Computed values

Compound, Symmetry, System, measured, Functional, Average volume per atom [Å³ per atom]
NiS₂ (nickel disulfide), Pnnm, -, NiS2 (Pa-3): volume = 15.33 Å³/atom (diffraction), DFT (PBEsol), 14.4
RuGa2, Fddd, -, -, MS2, 13.8
MnB2, P63/mmc, -, MnB2 (P6/mmm): volume = 7.92 Å³/atom (diffraction), DFT (PBEsol), 7.5
BaSrAl2Ga2O8, P-3, +1% biaxial strain in the (0001) plane, -, r2SCAN meta-GGA, 14.2
InGa₂N₂As, P3m1, -, -, r²SCAN+D4, 16.1
CaCuAl₆, P4/mmm, -, -, GAM, 17.8
RuSn₂, I4/mcm, -, volume = 19.37 Å³/atom (diffraction), DFT (PBEsol), 19.2
NaMg₂InSe₃S, Cm, -, -, r2SCAN meta-GGA, 27.3
CaHgI₂, R3̄m, -, -, rev-vdW-DF2, 42.4
Pt₃TeS₄Se, R3, -, -, optB88-vdW, 20.9
ZrSi2, Cmcm, -, volume = 16.79 Å³/atom (diffraction), DFT (PBEsol), 16.3
B19 TiPd, Pmma, +2.4% biaxial strain in the (100) plane, unstrained TiPd (Pm-3m): volume = 16.08 Å³/atom (diffraction), r2SCAN meta-GGA, 15.8